{"formula": "CsPbO(CO3)", "sg": "P1", "xc": "r2SCAN+rVV10", "enthalpy of formation [eV/atom]": -1.55}
{"formula": "tetragonal Cs2V2HF5", "sg": "P4/mmm, no. 123", "xc": "r2SCAN+U", "mean atomic volume [Å^3/atom]": 15.4}
{"formula": "orthorhombic potassium tetrafluoroferrate(III)", "sg": "Cmc21, no. 36", "xc": "r2SCAN+rVV10", "enthalpy of formation [eV/atom]": -2.84}
{"formula": "Ca2Fe3O8", "sg": "C2/m", "xc": "r²SCAN", "magnetization M [Bohr magnetons per atom]": 0.00}
{"formula": "CaVO2", "sg": "R-3m", "xc": "r2SCAN+U", "enthalpy of formation [eV/atom]": -2.71}
{"formula": "orthorhombic mercury monoxide", "measured": "formation enthalpy = -90 kJ/mol (yellow, 298 K)", "xc": "r2SCAN+rVV10", "enthalpy of formation [eV/atom]": -0.45}
{"formula": "cubic Pb2MnTeO6", "sg": "Fm-3m, no. 225", "xc": "r2SCAN with spin-orbit coupling in second variation", "orbital moment mL of the most magnetic atom calculated with r²SCAN [Bohr magnetons]": 0.001}
{"formula": "Ca3N2", "sg": "I4/mmm", "case": "no spin", "measured": "Ca3N2 (Ia-3): density = 2.63 g/cm³ (given as specific gravity)", "xc": "r²SCAN", "D_calc [g/cm3]": 2.61, "cohesive energy [eV/atom]": 3.82, "N(EF) [per eV per atom]": 0.596}
{"formula": "hexagonal Zr5MnTl3", "sg": "P63/mcm, no. 193", "xc": "r²SCAN", "D_calc [g/cm3]": 9.41, "energy above the lowest-energy combination of other phases [meV/atom]": 77, "cohesive energy [eV/atom]": 4.32, "N(EF) [per eV per atom]": 0.89}
{"formula": "tetragonal Ac2PdTe4", "sg": "P4/mmm, no. 123", "xc": "HSE06", "calculated band gap [eV]": 0.29}
{"formula": "tetragonal Cs2(AsF6)F", "sg": "P4/nmm, no. 129", "xc": "r²SCAN", "calculated band gap [eV]": 4.47}
{"formula": "V4S9Br4", "sg": "P4/nmm", "xc": "r2SCAN+rVV10", "enthalpy of formation [eV/atom]": -0.90}
{"formula": "antiperovskite Lu3InN", "measured": "volume = 20.39 Å³/atom (diffraction)", "xc": "PBEsol", "mean atomic volume [Å^3/atom]": 19.7}
{"formula": "trigonal CrOF", "sg": "P-3, no. 147", "xc": "r2SCAN+rVV10", "mean atomic volume [Å^3/atom]": 10.6}
{"formula": "tetragonal CaAlSi", "sg": "I41md, no. 109", "xc": "r²SCAN", "D_calc [g/cm3]": 2.40, "energy above the lowest-energy combination of other phases [meV/atom]": 13, "cohesive energy [eV/atom]": 3.88, "N(EF) [per eV per atom]": 0.34}
{"formula": "monoclinic Li5Mn4O10", "sg": "C2, no. 5", "xc": "r2SCAN+U", "enthalpy of formation [eV/atom]": -2.09}